Benchmark for NiCrO4 (Cmcm)

Volume
- calculated, PBE: 11.73 Å³/atom
- calculated, LDA: 10.47 Å³/atom
- calculated, r²SCAN+U: 11.55 Å³/atom
- calculated, PBEsol: 11.08 Å³/atom
- calculated, r²SCAN+U+rVV10: 11.34 Å³/atom
- calculated, MACE-MPA-0 (machine-learned potential): 12.27 Å³/atom
- calculated, HSE06: 11.7 Å³/atom
- calculated, r²SCAN+rVV10: 11.11 Å³/atom
- calculated, r2SCAN: 11.33 Å³/atom
- calculated, PET-OMat-S (machine-learned potential): 12.12 Å³/atom
- lab: 11.57 Å³/atom (diffraction)
- lab: 11.51 Å³/atom (diffraction)

Curie-Weiss temperature
- calculated, r²SCAN+U: -16 K
- lab: -105 K (orthorhombic)

Néel temperature
- calculated, r²SCAN+U: 9.9 K
- lab: 23 K (orthorhombic)